First-principles data

CaIn2Sb2 (R-3m), start: HSE06; G₀W₀@HSE06 with spin-orbit coupling; margin of the class by G0W0: 0.34 eV; inversion energy by G0W0 (negative if inverted): 0.34 eV; lasting inversion energy by G0W0: 0.34 eV
Ag2CdI4 (I-42m); AFQMC on cohesion (with the RPA's size correction); cohesive energy by AFQMC: 2.30 eV per atom; share of the cohesive energy that comes from correlation: 45 %
NaTaWO6 (Pnma); r²SCANh; calculated band gap: 4.42 eV
NaBaGeTaO6 (F-43m); r2SCAN; shear modulus: 120 GPa; Young's modulus: 299 GPa
LiLuZnWO6 (P2_1); r²SCANh; magnetic moment: 0.00 μB per atom
BiScSnO5 (Cmc2_1); r²SCAN+rVV10; magnetic moment: 0.00 μB per atom
Sc3TiMnP5 (R3m); r²SCAN+rVV10; calculated band gap: 0.00 eV
Bi2MgO6 (P4_2/mnm); GLLB-SC; calculated excess of the least direct gap over the band gap in GLLB-SC: 0.00 eV
Rb7NaGe6Si2 (Pa-3); r2SCAN; magnetic moment: 0.00 μB per atom
Zr3Nb2Sn2Ge (Ima2); r2SCAN; volume: 20.1 Å³ per atom
VPO5 (C2/c); r2SCAN; magnetic moment: 0.00 μB per atom
VCo3Be2 (P-3m1); r²SCAN+DMFT at 600 K with a fixed double counting, paramagnetic; paramagnet's gap by DMFT: 0.0 eV; mass enhancement by DMFT: 1.33; electronic heat capacity coefficient γ by DMFT, per formula unit: 3.6 mJ/(mol K²); largest instantaneous local moment along one axis by DMFT: 1.75 μB; paramagnet's largest lasting local moment along one axis by DMFT: 0.08 μB
monoclinic CuO (C2/c); HSE06; magnetic moment: 0.00 μB per atom
NaInSe2 (I4_1/amd); r²SCAN+rVV10; volume: 23.7 Å³ per atom; vs lab value: NaInSe2 (R-3m): volume 23.79 Å³/atom (diffraction)
KGaTe2 (I4/mcm); r2SCAN; formation energy: -0.85 eV per atom
CdTh5Se4 (I4/m); the RPA on the bulk modulus (on r²SCAN's orbitals); bulk modulus by the RPA: 98 GPa
CaMgRh2O5 (Pmc21); r2SCAN; volume: 10.7 Å³ per atom
(100)-oriented gamma-Mg2GeO4 surface; r2SCAN; ionization energy: 7.69 eV
CuVO2 (C2/m); r²SCAN+U; shear modulus: 48 GPa; Young's modulus: 131 GPa
Ni3(PO4)2 (Cmce); r²SCAN+U; density: 4.83 g/cm³; energy above competing phases: 23 meV/atom
AsSe2 (C2); HSE06; calculated least direct gap: 1.76 eV
Cu4WO5 (P4_2nm); r2SCAN; density: 6.61 g/cm³; energy above competing phases: 43 meV/atom; cohesive energy: 4.97 eV/atom
Ge3As2Se6 (R-3m); r²SCAN+D4; calculated band gap: 0.39 eV
BaTeO2(SO4) (P2_1/c); r2SCAN; volume: 16.0 Å³ per atom
B2S (I4_1/amd); r2SCAN; magnetic moment: 0.00 μB per atom
Os2VGe (Fm-3m); r2SCAN; magnetic moment: 0.25 μB per atom
NiPd3S (R-3c); r2SCAN; bulk modulus: 168 GPa
V11Co3 (P6/mmm); r2SCAN; calculated band gap: 0.00 eV
Ba2SmMgN3 (P212121); r2SCAN; volume: 19.7 Å³ per atom
FeCo2Rh2 (P4/m); r2SCAN; formation energy: -0.02 eV per atom
Na2BeO2 (C2/m); the RPA on the volume (on PBEsol's orbitals); volume by the RPA: 13.44 Å³ per atom; vs lab value: Na2BeO2 (P21): volume 11.89 Å³/atom (diffraction)
MgTe (P4/nmm); the RPA on a second structure type (on r²SCAN's orbitals); relative energy of the rock-salt form by the RPA: -59 meV per atom